First-principles data

(11-20)-oriented rhombohedral C4Nb2TiW surface (R3m, rhombohedral), 7.7-Å-thick slab; hybrid DFT (HSE06); work function φ: 3.9 eV
(11-20)-oriented 1T-PdSe2 surface, 9.4-Å-thick slab; rMGGAC; work function φ: 5.0 eV; vs experiment: PdSe2 (puckered pentagonal layered, Pbca): work function = 4.88 eV (film, 20 layers, Kelvin probe force microscopy)
(10-10)-oriented trigonal Ag2IrY3 surface (P-3m1, trigonal), 4.3-Å-thick slab; vdW-DF3-opt2; work function φ: 3.3 eV
monoclinic HfS2Se2Ta (Cm, monoclinic), isolated sheet, number of layers: 2; DFT (LDA) (remark: doubtful); work function φ: 5.2 eV
(110)-oriented tetragonal CuTa2W surface (P4/mmm, tetragonal), 9.2-Å-thick slab; r2SCAN+SOC; work function φ: 4.8 eV
(10-10)-oriented hexagonal AgCa2 surface (P-62m, hexagonal), 21.2-Å-thick slab; DFT (r2SCAN); work function φ: 2.7 eV
(110)-oriented tetragonal InV2 surface (I4/mmm, tetragonal), 6.7-Å-thick slab; DFT (PBEsol); work function φ: 4.5 eV
ordered SrMg0.5Zn0.5, (110) slab, thickness ≈ 8 Å, In substituted for the outermost Mg; DFT (r2SCAN); work function φ: 3.0 eV